Simulation summary

Within DFT-PBEsol, AsO4Ta (Cmmm) is found to have an enthalpy of formation of -2.04 eV per atom.

WZr (Cmmm) was studied in DFT-PBEsol, where its electronic DOS in a window of about ±0.2 eV centered on the Fermi energy equals 1.187 states/eV per atom, its mean carrier speed at the Fermi energy equals 5.253 10⁵ m/s, its G_Hill equals 49.09 GPa, its Young's modulus E in the Hill approximation equals 135.0 GPa, its ν (Hill average) equals 0.375 and its vL (polycrystal) equals 4.396 km s⁻¹.

ordered In0.25Ga0.5Al0.25Sb (R3m) was studied in MACE-MPA-0 (machine-learned potential), where its V/N equals 31.3 Å^3/atom.

ordered In0.5Al1.5O3 (Cm) (-1% (001) biaxial strain) was studied in PW91, where its calculated E_gap equals 3.12 eV.

Within DFT (LDA), ordered SnS0.75Se1.25 (Cm) ((100)-plane biaxial strain: +2%, cell clamped out of plane) (remark: doubtful) is found to have an electron effective mass of 0.27 mₑ.

Within SevenNet-l3i5 (machine-learned potential), SiSn (P3m1) (-1% biaxial strain in the (0001) plane) is found to have an E(ε) − E(0) of 1.649 meV/atom and a ⟨σ∥⟩ (tension positive) of -0.962 GPa.

SrNbPS6 (P312) was studied in DFT-PBEsol (remark: doubtful), where its electronic DOS in a window of about ±0.2 eV centered on the Fermi energy equals 0.137 states/eV per atom.

GeSc2Se2Te2 (R-3m) was studied in rVV10, where its enthalpy of formation equals -0.31 eV per atom.

Within hybrid DFT (HSE06), O9Pb3SnTi2 (P4mm) (-1.5% (001) biaxial strain) is found to have a calculated Eg^dir of 3.766 eV.

CuIn4AuSn4 (C2) (+0.75% biaxial strain in the (001) plane) was studied in DFT-PBEsol, where its ⟨σ∥⟩ (tension positive) equals 0.692 GPa.

Within DFT-PBE, MgMnNi2Cu2 (Cmc21) is found to have a V/N of 13.2 Å^3/atom.

ordered MoS1.5Te0.5 (P3m1) (P3m1 ordering, 20% unlike pairs) was studied in HSE06@PBE, where its calculated E_gap equals 0.81 eV.

Within PET-MAD-S 1.6 (machine-learned potential), Bi2ClO4Y (P4/mmm) (under uniaxial strain of +0.75% in the [001] direction) is found to have an E(ε) − E(0) of 0.229 meV/atom and a uniaxial tensile stress (negative in compression) of 0.578 GPa.

Within RPBE, ordered Mg0.5Cd0.5S (R3m) (-2% (0001) biaxial strain) is found to have an orientationally averaged effective hole mass (harmonic average) of 0.511 mₑ, an E(ε) − E(0) of 6.019 meV/atom and a ⟨σ∥⟩ (tension positive) of -1.942 GPa.

Within DFT-PBEsol, CoGe4Ni2Pd (Pm) is found to have a V/N of 13.7 Å^3/atom.

Within HSE06@PBE, Ag3ClBr2 (P-6m2) is found to have a calculated E_gap of 2.03 eV.

Ag3V (Pm-3m) (under uniaxial strain of +1% in the [111] direction) was studied in DFT-PBEsol, where its electronic DOS in a window of about ±0.2 eV centered on the Fermi energy equals 0.713 states/eV per atom, its mean carrier speed at the Fermi energy equals 3.325 10⁵ m/s, its degree of spin polarisation around EF equals 39.82 % and its maximum atom-resolved spin moment equals 2.990 μB.

ordered Sn0.125Si0.875 (P-43m) was studied in GW (G₀W₀@PBE), where its calculated Eg^dir equals 0.679 eV.

Within PBE0@PBE, CCaO3 (R-3c) (under an applied pressure of 5 GPa) is found to have a calculated E_gap of 8.06 eV.

ordered CaMg0.5Zn0.5NI (Cmm2) was studied in PBEsol+D3, where its calculated E_gap equals 0.61 eV.

Within DFT-PBEsol, ordered MgS0.25Se0.25Te0.5 (P-42m) is found to have a lowest optical phonon frequency at Γ (imaginary shown as negative) of 56.00 cm⁻¹.

Within DFT-PBE, ordered Ga0.5Al0.5N (Cm) is found to have an electron effective mass of 0.24 mₑ.

Within DFT (r2SCAN), tetrataenite (FeNi) (under an applied pressure of 9 GPa) is found to have an electronic DOS in a window of about ±0.2 eV centered on the Fermi energy of 0.554 states/eV per atom, a mean carrier speed at the Fermi energy of 5.541 10⁵ m/s, a degree of spin polarisation around EF of -54.44 % and a maximum atom-resolved spin moment of 2.857 μB. In the lab, Fe0.5Ni0.5 (alloy, Fm-3m) at ambient pressure shows an ordered moment of 2.6 μB (for Fe, neutron diffraction and magnetometry).

ordered W0.5Mo0.5S2 (P-6m2) (+2% [1-100] uniaxial strain, lateral dimensions fixed) was studied in DFT (LDA), where its calculated E_gap equals 0.73 eV. Measurements on unstrained W0.5Mo0.5S2 (alloy, P63/mmc) find a band gap of 1.4 eV (photoluminescence at ambient conditions).